crystal, symmetry, observed, method, atomic volume [Å³ per atom]
V2Se3, "P1, triclinic", -, r2SCAN, 21.0
WMgO4, "I4_1/amd, tetragonal", WMgO4 (P2/c): volume = 11.00 Å³/atom (diffraction), r2SCAN, 12.7
RuURbO6, "Imma, orthorhombic", -, r2SCAN, 16.5
Cu2CdB2O6, P21/c, volume = 10.79 Å³/atom (diffraction), r2SCAN+U, 11.0
Os7Sc4Ge6, "Im-3m, cubic", -, r2SCAN, 15.8
AmCoFrSe3, "Cmcm, orthorhombic", -, r2SCAN+rVV10, 30.6
AgV2O10P2, "P2_1/c, monoclinic", volume = 12.06 Å³/atom (diffraction), r2SCAN+U, 12.0
La2ScNiIr2Sn3, Amm2, -, r2SCAN, 21.5
V6Cr5Al, Immm, -, r2SCAN, 12.9
Ti3Nb4V2, P-1, -, r2SCAN, 17.0
Ag2Au3Ga2, C2/m, -, r2SCAN, 17.4
Ca2Zn3Al6, P-62m, -, r2SCAN, 19.6